Calculations on Nb₄CoRu₃Al₂ (#5) with PBEsol yield a calculated VBM–CBM gap of 0.00 eV.

With HSE06, we obtain for a (010)-oriented surface of Cd₃Se₂Te (#43) (13.2 Å slab) an average nearest-neighbor distance of 2.656 angstrom, a slab thickness between the outermost nuclei of 11.59 angstrom and a smallest interatomic separation of 2.586 angstrom.

With PET-OMat-S (machine-learned potential), we obtain for In substituting for Zn in Ba3Zn2P4 (C2/m) (1 in 8) a ΔE_sub of 0.53 eV.

Calculations on a vanadium atom occupying a zirconium lattice site (4-fold site) in Zr₅Ni₄Al (#83) (substitution level 1/15) with r2SCAN yield a cell length a of 7.164 angstrom, a cell parameter along the c axis of 3.269 angstrom, a mean distance between the dopant and its 4 nearest neighbours of 2.799 angstrom and a volumetric strain based on volume per atom of -1.324 %.

With PBEsol, we obtain for a 2D sheet of HfSn₂S₂Se₄ an ionization energy of 5.83 eV.

Calculations on a (100)-oriented surface of CaAl₂Te₄ (#125) (4.0 Å slab) with r²SCAN+D4 yield an ionization energy of 5.72 eV.

Calculations on NaAuSe2 (P21/c) with r2SCAN yield a volume of 24.3 Å³/atom. As measured, it has a volume of 23.74 Å³/atom (diffraction).

Calculations on a (010)-oriented surface of PdCu₄ (#12) (7.3 Å slab) with PET-OMat-S (machine-learned potential) yield a surface formation energy of 1.57 J/m².

Calculations on Cu₇Sn (#225) with N12 (remark: doubtful) yield an average DOS within approximately ±0.4 eV of the Fermi level of 0.282 states/eV per atom.

With r²SCAN+SOC, we obtain for a rhodium atom occupying a platinum lattice site (site 4 of 4) in ordered PtS₀.₂₅Se₁.₇₅ (#156) (substitution level 1/12) an average DOS within approximately ±0.4 eV of the Fermi level of 0.153 states/eV per atom.

With r²SCAN+SOC, we obtain for Sc₃PdGa₂ (#123) an average DOS within approximately ±0.2 eV of the Fermi level of 0.394 states/eV per atom.

With GW (G₀W₀@r²SCAN), we obtain for a lanthanum atom occupying a scandium lattice site in orthorhombic perovskite scandium orthoaluminate (substitution level 1/8) a calculated largest gap near EF of 7.163 eV and a calculated energy separation between the highest filled and lowest empty states of 7.163 eV.

With HSEsol, we obtain for a slab cut parallel to the (112̄0) plane of ordered Mg₀.₂₅Cd₀.₅Hg₀.₂₅Te (t ≈ 9 Å, outermost Te atoms replaced with Se) a calculated VBM–CBM gap of 1.82 eV.

Calculations on a neutral missing tin atom (4-fold site) in Sn₂In₃AuS₈ (#160) (28-atom supercell, referenced to the pure elements) with r²SCAN+D3(BJ) yield a formation energy of 0.65 eV.

Calculations on a 2D sheet of silver chromium thiophosphate (#13) (2 monolayers) with HSE06 (remark: not the ground state) yield a largest on-site spin moment of 2.976 μB.

With PET-OMat-S (machine-learned potential), we obtain for VRh₂ (#62) (remark: without LO-TO splitting) an ω_max(Γ) of 249 cm^-1.